formula	space group	system	method	remark	atomic volume [Å3/atom]	experiment
Ga5In2P4Sb3	R3m	-	PBEsol	-	25.1	-
Re3P	I-4	-	r2SCAN	-	13.9	-
NiCa2N2	C2/m	under uniaxial strain of +0.5% in the [010] direction	PBEsol	-	14.7	unstrained NiCa2N2 (I4/mmm): volume 15.56 Å³/atom (297 K, diffraction)
Ta8Ru	I4/mmm	-1.5% biaxial strain in the (100) plane	r2SCAN	-	17.3	-
Ga7AlN8	Cm	at 4 GPa	PBEsol	-	11.0	-
Ni7IrGe4	P-3m1	-	SevenNet-0 (machine-learned potential)	-	12.2	-
Sc2SbS	R-3m	-	SCAN	-	21.1	-
Sc3In3Sb2Se4	P-1	-	PET-OMat-S (machine-learned potential)	-	26.7	-
CuPtPd4Au2	I4/mmm	-	r2SCAN+rVV10	-	15.0	-
CrRh4RuAl2	P4/mmm	-	LDA	-	13.0	-
Pd2Si3	P6_3/mmc	-	r2SCAN	-	15.7	-
Al4In2As5Sb	P3m1	biaxially strained by +0.5% in the (0001) plane	MACE-MPA-0+D3(BJ) (machine-learned potential)	-	25.7	-
InRuO3	Pnma	-	TM	-	11.3	-
UGeS	I4/mmm	-	HSE06	-	20.5	UGeS (P4/nmm): volume 20.11 Å³/atom (diffraction)
Ag3Cs3P2	R-3m	-	r2SCAN	-	31.9	-
Cu4MnS5	I-4	-	r2SCAN	-	17.8	-
Ni5Co2Mn2	C2/m	-	MEAM (force field)	-	11.2	-
inverse perovskite InTi3N	-	biaxially strained by +1.2% in the (111) plane	PET-OMat-S+D3(BJ) (machine-learned potential)	-	14.4	-
C6H11Cl3O2	P21/c	-	rVV10	-	9.9	volume 10.45 Å³/atom (223 K, diffraction)
HfIrSb	P42/mmc	-	optPBE-vdW	-	22.0	-
PtFeSr2O6	R-3	-	PBEsol	doubtful	11.7	-
SrMgPt4Sn2	R-3m	-	PET-OMAD-S (machine-learned potential)	-	19.8	-
AlMn	Pm-3m	-	SevenNet-l3i5 (machine-learned potential)	-	12.8	-
MnNi3Y2Ge4	P-4m2	-	r2SCAN	doubtful	16.3	-